Simulation summary

crystal	space group	case	expt.	functional	remark	result
pyrochlore Ca2Sb2O7	-	neutral vacancy on the Sb sublattice, 44-atom simulation cell	Ca2Sb2O7 (Imma): optical gap 4.5 eV (from a Tauc plot, at an unstated temperature, by diffuse reflectance, on a powder)	TPSS	-	calculated maximum gap around the Fermi energy 1.378 eV; calculated energy gap between occupied and unoccupied states 0.000 eV
HfMn2P2	I4/mmm	(100) facet, film 5.7 angstroms in thickness	-	DFT-PBEsol	-	D(E) averaged from about 0.2 eV below to about 0.2 eV above EF 1.022 states/eV per atom; spin polarization around the Fermi energy -25.08 %; largest on-site spin moment 1.633 Bohr magnetons
NiAl5	P4/mmm	(110) facet, film 7.9 angstroms in thickness	-	DFT-PBEsol	-	surface energy 1.31 J m-2
Pd5Cu4	I4/mmm	(110) facet, film 22.7 angstroms in thickness	-	vdW-DF3-opt2	-	D(E) averaged from about 0.2 eV below to about 0.2 eV above EF 0.823 states/eV per atom
TiW	R3	neutral vacancy on the Ti sublattice (12-fold site), 32-atom simulation cell	-	DFT-r2SCAN	-	average nearest-neighbor outward relaxation at the defect site -0.040 Å; maximum change in position of a host atom 0.306 Å
In5Al2P4Sb3	Cm	neutral Al self-interstitial, 42-atom simulation cell	-	DFT (LDA)	-	calculated energy gap between occupied and unoccupied states 0.000 eV
HfPt2Cu	I4/mmm	(100) facet, film 4.0 angstroms in thickness	-	r²SCAN+SOC	-	vacuum work function 4.74 eV
Rb2NaMnH6	P-3m1	-	-	DFT-HSE06	-	ΔHf -0.14 eV per atom
Ba3MgGe2	Ibam	(100) facet, film 11.5 angstroms in thickness	-	DFT-PBEsol	-	vacuum work function 2.76 eV
LaZnPS	R-3m	-	-	MACE-MPA-0 (machine-learned potential)	-	volume 23.3 Å³/atom
A15 Nb3Ir	-	Mg substitutional on Ir, site fraction 1/8	-	DFT-PBEsol	-	ΔE_sub 2.82 eV
NbWMo2Se8	Cm	-	-	GFN1-xTB (tight binding)	-	D(E) averaged from about 0.4 eV below to about 0.4 eV above EF 0.453 states/eV per atom
Sr2Cu	C2/m	(010) facet, film 4.3 angstroms in thickness	-	DFT-PBEsol	-	vacuum work function 2.60 eV
Fe2RhAu	P4/mmm	Cu substitutional on Au, site fraction 1/8	-	HSE12	doubtful: the cells may be in different spin or electronic states, so their differences needn't come from the stated change	D(E) averaged from about 0.4 eV below to about 0.4 eV above EF 0.269 states/eV per atom; spin polarization around the Fermi energy -46.20 %; net μ_spin per cell 61.26 Bohr magnetons; largest on-site spin moment 3.606 Bohr magnetons
Ag3Ga2AlSe6	I-4	Sn substitutional on Ga (site 2 of 3), site fraction 1/4	-	SCAN+rVV10	doubtful: the moment doesn't fit the electron count, so bands are partly filled on this k-mesh	net μ_spin per cell 0.780 Bohr magnetons; largest on-site spin moment 0.143 Bohr magnetons
BeAg2GeSe4	I-4	Bi substitutional on Se, site fraction 1/16	-	mBEEF	doubtful	calculated maximum gap around the Fermi energy 0.229 eV
NiWO4	P2/c	Bi substitutional on Ni, site fraction 1/4	-	DFT-PBEsol	not the ground state	net μ_spin per cell 5 Bohr magnetons; largest on-site spin moment 1.430 Bohr magnetons
MgMnAu2	P4/mmm	Zn substitutional on Mn, site fraction 1/8	-	PET-OMat-S (machine-learned potential)	-	ΔE_sub -0.28 eV
IrNiCu4	P4/mmm	-	-	SevenNet-l3i5 (machine-learned potential)	-	elastic constant C44 84.78 GPa; Poisson's ratio (Voigt–Reuss–Hill average) 0.363; longitudinal sound velocity vl (polycrystalline) 4.673 km s⁻¹; transverse elastic wave velocity in the polycrystal 2.164 km s⁻¹; θD^el 315.0 K
bixbyite Ga2O3	-	neutral vacancy on the Ga sublattice (site 2 of 2), 40-atom simulation cell	-	DFT-r2SCAN	-	average nearest-neighbor outward relaxation at the defect site 0.177 Å; maximum change in position of a host atom 0.196 Å
IrIn3	Pnma	(010) facet, film 8.3 angstroms in thickness	-	DFT-HSE06	doubtful	vacuum work function 3.74 eV
SrAu2AgZn2	P-3m1	(10-10) facet, film 15.4 angstroms in thickness	-	r²SCAN+SOC	doubtful: it includes the strain energy of another functional's geometry	surface energy 1.07 J m-2
Tb2O3	P-3m1	(0001) facet, film 17.3 angstroms in thickness	Tb2O3 (Ia-3): work function 2.1 eV (apparent, from Richardson plot, thermionic emission)	DFT-r2SCAN	doubtful: the cell isn't fully relaxed	vacuum work function 3.53 eV
CdHg4Se2Te3	R3m	-	-	Stillinger-Weber (force field)	without LO-TO splitting	ω_max(Γ) 206 1/cm